- AlBe$_{3}$AgS$_{5}$ in P3m1: DFT (r2SCAN) average volume per atom 16.0 Å³/atom
- BaSbH in P2$_{1}$/m: DFT (r2SCAN) average volume per atom 30.2 Å³/atom
- Na$_{2}$CsAs in Fm$\bar{3}$m: DFT (r2SCAN) average volume per atom 28.7 Å³/atom
- LiPtAg in F-43m: DFT (r2SCAN) average volume per atom 19.1 Å³/atom
- InLiSe in Aem2: DFT (r2SCAN) average volume per atom 24.3 Å³/atom
- SrIBrF in I4/mmm: DFT (r2SCAN) average volume per atom 32.8 Å³/atom
- TlAsO$_{3}$ in P$\bar{3}$1m: hybrid DFT (HSE06) average volume per atom 21.2 Å³/atom
- Tl$_{3}$Na in Pm$\bar{3}$m: DFT (r2SCAN) average volume per atom 28.0 Å³/atom
- rubidium magnesium phosphate in Pna2$_{1}$: r2SCAN+rVV10 average volume per atom 15.5 Å³/atom
- ditantalum nitride in Pnnm: DFT (r2SCAN) average volume per atom 13.3 Å³/atom
- Mg2GeO4 in Imma: hybrid DFT (HSE06) average volume per atom 10.3 Å³/atom; vs experiment: Mg2GeO4 (Fd-3m): volume 10.01 Å³/atom (diffraction)
- barium indium niobate in Fm$\bar{3}$m: DFT (r2SCAN) average volume per atom 14.3 Å³/atom
- Ga7Ge2Sb9H2 in Amm2: DFT (r2SCAN) average volume per atom 27.8 Å³/atom
- Rh3Cd2Sn in P-3m1: DFT (PBEsol) average volume per atom 16.0 Å³/atom
- Ba$_{5}$O$_{4}$S in C2/m: rev-vdW-DF2 average volume per atom 23.3 Å³/atom
- MoTi$_{2}$GeC$_{2}$ in P6$_{3}$/mmc: DFT (r2SCAN) average volume per atom 12.3 Å³/atom
- ThLi$_{2}$I$_{6}$ in P$\bar{3}$1m: r2SCAN+rVV10 average volume per atom 36.5 Å³/atom
- LaOBr in P4/nmm: DFT (r2SCAN) average volume per atom 21.9 Å³/atom; vs experiment: volume 21.07 Å³/atom (diffraction)
- BiHgRb in P6$_{3}$/mmc: r2SCAN+rVV10 average volume per atom 38.4 Å³/atom
- MnTc$_{2}$Si in Fm$\bar{3}$m: DFT (r2SCAN) average volume per atom 12.9 Å³/atom
- Cs4SbP3 in Pmmm: r2SCAN+rVV10 average volume per atom 43.1 Å³/atom
- Sn$_{4}$AuCs$_{3}$ in Pmmn: DFT (r2SCAN) average volume per atom 43.9 Å³/atom
- O₆Ra₂SbY in Fm3̄m, no. 225: DFT (r2SCAN) average volume per atom 15.5 Å³/atom
- PtCs$_{3}$C$_{2}$ in P$\bar{3}$1m: DFT (PBEsol) average volume per atom 36.0 Å³/atom
- CdAgY$_{2}$ in P4/mmm: DFT (r2SCAN) average volume per atom 24.9 Å³/atom
- PbZn19Sn2S19 in P3m1: DFT (r2SCAN) average volume per atom 20.5 Å³/atom
- monoclinic germanium phosphide: r2SCAN+rVV10 average volume per atom 21.4 Å³/atom; vs experiment: volume 20.75 Å³/atom (90 K, diffraction)
- BiSnLi$_{2}$ in P4/mmm: DFT (PBEsol) average volume per atom 21.9 Å³/atom
- TlBa$_{5}$Ge$_{2}$ in I4/mcm: DFT (r2SCAN) average volume per atom 41.1 Å³/atom
- LiPSe$_{2}$ in Cc: hybrid DFT (HSE06) average volume per atom 21.8 Å³/atom
- iodine monochloride in P2$_{1}$/c: r2SCAN+rVV10 average volume per atom 33.4 Å³/atom; vs experiment: volume 35.72 Å³/atom (diffraction)
- NbSnBa$_{2}$O$_{6}$ in Fm$\bar{3}$m: DFT (r2SCAN) average volume per atom 14.2 Å³/atom